{"compound": "perovskite KMgF3", "space_group": "Pm-3m", "lab value": "electronic permittivity = 1.85 (single crystal, infrared reflectivity at room temperature)", "method": "r2SCAN0", "high-frequency dielectric constant": 1.96}
{"compound": "CsYZnSe3", "space_group": "Cmcm, #63", "system": "using the r2SCAN-rVV10 relaxed structure", "lab value": "band gap = 2.29 eV (orthorhombic, single crystal, (001) face)", "method": "HSE06 with spin-orbit coupling", "calculated direct band gap [eV]": 3.02}
{"compound": "Pd(IO3)2", "space_group": "Pbca", "lab value": "volume = 14.76 Å³/atom (293 K, diffraction)", "method": "vdW-DF-cx", "volume [A^3/atom]": 14.2}
{"compound": "NiTa2O6", "space_group": "P42/mnm", "method": "optB88-vdW", "enthalpy of formation [eV per atom]": -2.62}
{"compound": "V2CAs", "space_group": "P63/mmc", "lab value": "a = 3.11, c = 11.3 Å (MAX phase)", "method": "PBE0", "a-axis lattice constant [Å]": 3.081, "length of lattice vector c [Å]": 11.140}
{"compound": "rhombohedral Bi2Te3", "space_group": "R-3m", "lab value": "C33 = 47.68 GPa (single crystal, 300 K, sound velocity), C44 = 27.38 GPa (single crystal, 300 K), C66 = 23.35 GPa (single crystal, 300 K, sound velocity)", "method": "optB86b-vdW", "elastic constant C33 [GPa]": 32.2, "elastic constant C44 [GPa]": 22.5, "elastic constant C66 [GPa]": 24.5}
{"compound": "GdPt", "space_group": "Pnma", "lab value": "volume = 22.25 Å³/atom (diffraction)", "method": "revPBE+D3", "volume [A^3/atom]": 21.6}
{"compound": "LaRu4Sb12", "space_group": "Im-3", "method": "SCAN", "elastic constant C33 [GPa]": 215, "elastic constant C44 [GPa]": 45.0, "elastic constant C66 [GPa]": 45.0}